Simulation summary

Within PBEsol, LaSF (space group P4/nmm) (+3% biaxial strain in the (001) plane) (remark: without LO-TO splitting) is found to have a highest Γ-point phonon frequency of 334 cm⁻¹. ScAlGaN3 (space group P3m1) was studied in PET-MAD-S 1.6 (machine-learned potential) (remark: without LO-TO splitting), where its highest Γ-point phonon frequency equals 741 cm⁻¹. L10 PtZn (space group P4/mmm) was studied in LDA (remark: without LO-TO splitting), where its highest Γ-point phonon frequency equals 211 cm⁻¹. Experimentally, RbCl (Fm-3m) has a highest zone-centre phonon of 118 cm⁻¹ (film, far-infrared transmission). Within PBE, rock-salt rubidium chloride (space group Fm-3m) (at 1 GPa) (remark: without LO-TO splitting) is found to have a highest Γ-point phonon frequency of 119 cm⁻¹.